Task: estimate the PET-OMat-S (machine-learned potential) result for the neutral W vacancy (V_W) (next to 10 Si) in Mo₂W₃GeSi₉ (Fmm2) (45-site supercell, all Δμ = 0 relative to the elemental phases).
Answer: defect formation energy 3.47 eV

Task: estimate the DFT (r2SCAN) result for InAl2Sb3 (Cc).
Answer: mean atomic volume 31.2 A^3/atom

Task: estimate the hybrid DFT (HSE06) result for the cesium hexafluoroaurate (112̄0) surface (R3̄) (thickness t = 8.0 Å).
Answer: theoretical lowest direct band-gap energy E_dir 4.837 eV

Task: estimate the hybrid DFT (HSE06) result for the neutral P vacancy (V_P) (site 1 of 4) in Al₄GaP₄As (Cm) (cell size N_atoms = 30) (remark: doubtful: the k-mesh, or the interpolation on it, may be too coarse).
Answer: theoretical largest eigenvalue gap in the neighborhood of the Fermi level 1.599 eV, total magnetic moment per cell 0.250 Bohr magnetons and maximum local spin moment 0.025 Bohr magnetons

Q: What does hybrid DFT (HSE06) give for NbSc₂Ba₃O₉ (P3̄m1)?
A: The DOS within ~0.4 eV of EF is 0.429 states/eV per atom.

Task: estimate the r2SCAN+D3(BJ) result for an atomically thin sheet of Sb₆Se₄Te₅ (C2/m) (1L nanosheet).
Answer: cleavage energy Ecl 0.30 J m-2

Q: What does r2SCAN+SOC give for N replacing C (N_C) (site 2 of 4) in Ti₂Hf₅C₇ (C2/m) (1/21 substitution) (remark: doubtful: it includes the strain energy of another functional's geometry)?
A: The energy of substitution is -2.23 eV.

Task: estimate the rev-vdW-DF2 result for In₂Se₅ (Cc).
Answer: formation energy -0.33 eV/atom

Task: estimate the r2SCAN+rVV10 result for NiScNO (Pmmm).
Answer: theoretical largest eigenvalue gap in the neighborhood of the Fermi level 0.666 eV and theoretical HOMO-LUMO energy gap ΔEHL 0.666 eV

Task: estimate the hybrid DFT (HSE06) result for a (101) film of Sr2Sb2Te (about 12 Å thick (on the ordered crystal's own axes), with Bi for the outermost Sb).
Answer: theoretical band-gap energy 0.52 eV

Task: estimate the DD-PBE0 result for 3R-copper aluminum oxide.
Answer: theoretical band-gap energy 3.68 eV

Q: What does r2SCAN+D3(BJ)-ATM give for the PdYAs (100) surface (Pnma) (thickness t = 10.4 Å)?
A: The theoretical band-gap energy is 0.00 eV.

Q: What does DFT-PBEsol give for AlSc₂Y₃PN₅ (P1) (dopants close together) (remark: doubtful)?
A: The pair interaction energy E_int (negative values indicate attraction) is -1.047 eV.

Q: What does DFT-PBEsol give for Co₃Sc₂Ge (P6₃/mmc)?
A: The mean atomic volume is 13.5 A^3/atom.

Task: estimate the rev-vdW-DF2 result for OsOBrCl (C2/c).
Answer: formation energy -0.74 eV/atom

Q: What does LDA+U give for Mo₂FeKO₈ (P3̄m1)?
A: The maximum local spin moment is 4.177 Bohr magnetons.

Q: What does PET-OMat-S (machine-learned potential) give for TaN (P-62m)?
A: The mean atomic volume is 11.6 A^3/atom.
Experiment gives TaN (P-62m) a volume of 11.34 Å³/atom (diffraction).

Task: estimate the hybrid DFT (HSE06) result for the SrHN (001) surface (Cmcm) (thickness t = 13.6 Å).
Answer: theoretical band-gap energy 2.16 eV

Q: What does DFT-PBEsol give for the InLaO (100) surface (P4/nmm) (thickness t = 8.1 Å)?
A: The work function is 2.91 eV.

Task: estimate the PBEsol+D3(BJ) result for the Bi₅Sb₇ (010) surface (Cm) (thickness t = 6.6 Å).
Answer: theoretical lowest direct band-gap energy E_dir 0.441 eV

Q: What does DFT-PBEsol give for the Zn₃Fe₄ (001) surface (I4/mmm) (thickness t = 10.0 Å)?
A: The DOS within ~0.2 eV of EF is 0.824 states/eV per atom, the spin polarization around the Fermi energy is 26.75 % and the maximum local spin moment is 2.217 Bohr magnetons.

Q: What does rev-vdW-DF2 give for Cr3S4-type tricobalt tetraselenide?
A: The net magnetic moment μ is 0.23 μ_B/atom.

Task: estimate the DFT (r2SCAN) result for the (110) surface of BaSr2Ca3 (P4/mmm) (13.0 Å film) (remark: doubtful: the cells may differ in a second way, such as a distortion that only some of them made, so their differences needn't come from the stated change).
Answer: work function 2.57 eV

Q: What does rMS-RPBEl give for B replacing C (B_C) in FeMnCs₂C₆N₆ (I4/mmm) (1/12 substitution) (remark: doubtful: it includes the strain energy of another functional's geometry)?
A: The energy of substitution is -0.06 eV.